Simulation summary

compound  symmetry  case  method  calculated min. direct gap [eV]  measured
Al2 O6 Pb1 Ti1  P4/mmm  -  HSEsol  1.804  -
ScNbO4  P-4m2  -  GW (G₀W₀@PBE)  3.354  ScNbO4 (monoclinic wolframite-type, P2/c): band gap 4.8 eV (powder, UV-vis diffuse reflectance)
orthorhombic indium(II) sulfide  Pnnm  -  HSE06@PBE  2.286  smallest direct gap 2.58 eV (orthorhombic, single crystal, 10 K, optical absorption)
Br2 Cl4 Cs1 Rb1 Sn1  I-4m2  shear strain of +1.5% between the [100] and [001] directions  HSE06@PBE  3.179  -